With vdW-DF-C09, we obtain for SnPt2S3Se3 [P3m1, No. 156] a volume of 20.8 Å3/atom.

Calculations on Cd3SbBr3 [Pm-3m, No. 221] with DFT-PBEsol yield a volume of 27.6 Å3/atom.

Calculations on Hf2NiSi2 [C2/m, No. 12] (-2.4% biaxial strain in the (001) plane) with HSE12s yield a volume of 15.0 Å3/atom.

Calculations on BaPb4Se5 [Immm, No. 71] with PET-MAD-S 1.6 (machine-learned potential) yield a volume of 30.9 Å3/atom.

Calculations on Nb2Co7 [C2/m] (-0.8% biaxial strain in the (100) plane) with DFT-PBEsol yield a volume of 11.5 Å3/atom.

Calculations on Zr3TiC2Sn2 [P3m1, No. 156] (+2.4% uniaxial strain along [11-20]) with hybrid DFT (HSE06) yield a volume of 17.3 Å3/atom.

Calculations on InYAl2N4 [P3m1] (-1.5% biaxial strain in the (0001) plane) with DFT-PBEsol yield a volume of 13.2 Å3/atom.

Calculations on SnSb2O6 [C2/c, No. 15] with PET-OMat-S (machine-learned potential) yield a volume of 13.4 Å3/atom.

Calculations on LuNb2Al4 [I4/mmm] (+3% biaxial strain in the (001) plane) with vdW-DF2 yield a volume of 19.8 Å3/atom.

Calculations on GaAl2As3 [P3m1, No. 156] with PET-OMat-S+D3(BJ) (machine-learned potential) yield a volume of 22.8 Å3/atom.

Calculations on Pt2CoRu5Al8 [I4/mmm, No. 139] (+1% biaxial strain in the (100) plane) with DFT-PBEsol yield a volume of 13.4 Å3/atom.

With DFT-PBEsol, we obtain for Ba4Ni [Pm-3m, No. 221] a volume of 46.5 Å3/atom.

With SevenNet-0 (machine-learned potential), we obtain for V2NbGa2 [P4/mbm] (-0.8% uniaxial strain along [110]) (remark: doubtful: it relaxed to a cell whose proportions differ from the given one's by over 8%) a volume of 15.2 Å3/atom.

With PET-OMat-S (machine-learned potential), we obtain for KIrS2 [P6_3/mmc, No. 194] a volume of 20.4 Å3/atom.

With CHGNet 0.3.0 (machine-learned potential), we obtain for D019 Fe3Ga (-1.5% biaxial strain in the (0001) plane) a volume of 11.8 Å3/atom. Measurements on unstrained Fe3Ga (Pm-3m) find a volume of 12.67 Å³/atom (diffraction).

With DFT (r2SCAN), we obtain for ZnTiPt6 [P4/mmm] a volume of 14.9 Å3/atom.